Formula & Space group & System & Functional & Remark & Result & measured \\
\hline
Au (gold) & - & - & r2SCAN0 & - & V/N 17.4 Å³/atom & volume 16.96 Å³/atom (diffraction) \\
Dy2S3 & Pnma & on the r2SCAN structure & an optimally tuned hybrid & 4f levels left out & calculated electronic band gap 1.83 eV & band gap 1.77 eV (orthorhombic) \\
CdIn2S4 & Fd-3m & - & vdW-DF3-opt2 & - & a-axis lattice constant 10.922 Å & a = 10.819 Å (spinel) \\
B2 RuGa & #221 & - & BLYP & - & net spin moment 0.00 μB/atom & - \\
VMoO$_5$ (vanadyl molybdate) & #85 & - & r2SCAN & - & V/N 13.6 Å³/atom & volume 13.30 Å³/atom (diffraction) \\
MoBr3 & Pmmn & - & B3LYP & it relaxed far from the starting structure & site-resolved spin magnetic moment of Mo 2.09 μB & - \\
inverse Heusler Fe$_2$CoGa & - & - & LDA & - & a-axis lattice constant 5.569 Å & - \\
TiS3 & P21/m & - & revPBE & - & V/N 25.0 Å³/atom & volume 18.12 Å³/atom (293 K, diffraction) \\
diyttrium carbide electride & #166 & - & PBE+D3 & - & formation energy per atom -0.33 eV per atom & - \\
LiInS2 & Pna21 & - & AM05 & - & a-axis lattice constant 6.930 Å; lattice parameter b 8.107 Å; unit-cell parameter c 6.521 Å & a = 6.874, b = 8.033, c = 6.462 Å (orthorhombic wurtzite-type (beta-NaFeO2 type), Pna21 setting, X-ray diffraction, on the paper's own axes) \\
gray arsenic & - & - & RPBE & it relaxed far from the starting structure; from a calculation that gave no moduli & elastic tensor component C$_{11}$ 69.0 GPa; elastic tensor component C$_{12}$ 12.2 GPa; elastic tensor component C$_{13}$ 0.2 GPa; elastic tensor component C$_{33}$ 0.4 GPa; elastic tensor component C$_{44}$ 0.2 GPa; elastic tensor component C$_{66}$ 28.4 GPa & C11 123.6 GPa (295 K, quoted from Pace et al.), C12 30.3 GPa (single crystal, ultrasonic pulse echo), C13 64.3 GPa (single crystal, ultrasonic pulse echo), C33 59.1 GPa (α-As), C44 22.57 GPa (295 K, quoted from Pace et al.), C66 50 GPa (single crystal, ultrasonic pulse echo) \\
FeB-type zirconium monosilicide & - & - & PBE & - & a-axis lattice constant 7.023 Å; lattice parameter b 3.800 Å; unit-cell parameter c 5.323 Å & a = 6.993, b = 3.784, c = 5.3 Å (powder, Debye-Scherrer XRD, on the paper's own axes) \\
Ba$_4$Ag$_3$Ge$_{20}$ & #223 & - & PBEsol & - & longitudinal elastic wave velocity 3.90 km/s; S-wave velocity V$_S$ 1.97 km/s; θ$_D$ 229 K & Debye temperature 240 K (type-I clathrate, diffraction, single-crystal XRD ADPs) \\
α-zirconium & #194 & - & revTPSS & - & V/N 22.9 Å³/atom & volume 23.28 Å³/atom (diffraction) \\
cubic silicon pyrophosphate & #205 & - & HSEsol & - & calculated electronic band gap 8.07 eV & - \\
chalcopyrite zinc germanium arsenide & #122 & - & optB88-vdW & - & orientation-averaged shear modulus G 36.9 GPa; polycrystalline Young's modulus E 91.9 GPa; Poisson's ratio (polycrystalline average) 0.245; elastic tensor component C$_{11}$ 93.8 GPa; elastic tensor component C$_{12}$ 43.2 GPa; elastic tensor component C$_{13}$ 43.6 GPa & - \\
Eu$_2$O$_2$(SO$_4$) (europium oxysulfate) & #15 & - & r2SCANh & - & net spin moment 1.33 μB/atom & - \\
inverse spinel NiFe2O4 & Imma & - & r2SCAN+rVV10 & - & a-axis lattice constant 5.870 Å; lattice parameter b 5.869 Å; unit-cell parameter c 8.239 Å & - \\
B1 lead selenide & - & - & PBEsol & without LO-TO splitting & highest-frequency Γ mode without LO–TO splitting 50 1/cm & zone-centre TO phonon 44 cm⁻¹ (NaCl type, 77 K) \\
LaNiO$_2$ & #123 & - & PBE+U & - & a-axis lattice constant 4.056 Å; unit-cell parameter c 3.320 Å & a = 3.958, c = 3.363 Å (infinite-layer tetragonal, 300 K, powder XRD) \\
AgAuTe4 & P2/c & - & HSEsol, Reuss's bound, as under hydrostatic pressure & - & compression modulus 36 GPa & bulk modulus 41.1 GPa (low-pressure monoclinic P2/c, single crystal, 300 K, high-pressure XRD) \\
stannite copper zinc germanium selenide & - & - & LAK & - & V/N 22.9 Å³/atom & volume 21.73 Å³/atom (diffraction) \\
LaOBr (lanthanum oxybromide) & #129 & r2SCAN-optimized structure & HISS & - & calculated smallest valence-to-conduction band separation at the same k-point 5.91 eV & band gap 5.35 eV (powder, diffuse reflectance) \\
Nb$_5$Si$_3$ (pentaniobium trisilicide) & #140 & - & optB88-vdW & - & formation energy per atom -0.59 eV per atom & formation enthalpy -451.87 kJ/mol (298 K) \\
alpha-niobium dioxide & #88 & - & optB88-vdW & - & formation energy per atom -2.82 eV per atom & formation enthalpy -796.2 kJ/mol (298 K) \\
Ta$_3$N$_5$ (tantalum(V) nitride) & #63 & r2SCAN-optimized structure & HSE06 & - & calculated electronic band gap 2.26 eV & - \\
1T-ZrS2 & P-3m1 & - & RPBE & it relaxed far from the starting structure & formation energy per atom -1.53 eV per atom & formation enthalpy -138 kcal/mol (298 K) \\
MoOCl$_2$ (molybdenum oxydichloride) & #12 & - & BLYP & it relaxed far from the starting structure & net spin moment 0.00 μB/atom & - \\
Zn$_3$P$_2$S$_8$ & #118 & - & vdW-DF-cx & - & calculated electronic band gap 2.23 eV & band gap 3.12 eV (optical) \\
tetragonal zircon bismuth vanadate & #141 & - & AM05 & - & V/N 14.3 Å³/atom & volume 14.63 Å³/atom (diffraction) \\
demicheleite-(Br) (BiSBr) & Pnma & on the r2SCAN+rVV10 structure & B3LYP & it relaxed far from the starting structure & calculated smallest valence-to-conduction band separation at the same k-point 3.19 eV & BiSBr (Pnma): smallest direct gap 1.97 eV (nanostructure, diffuse reflectance) \\
brucite magnesium hydroxide & - & - & revPBE+D3 & - & elastic tensor component C$_{33}$ 84.7 GPa; elastic tensor component C$_{44}$ 33.5 GPa; elastic tensor component C$_{66}$ 59.6 GPa & C33 46.3 GPa (brucite, trigonal, single crystal, 300 K, Brillouin scattering), C44 21.7 GPa (brucite, trigonal, single crystal, 300 K, Brillouin scattering) \\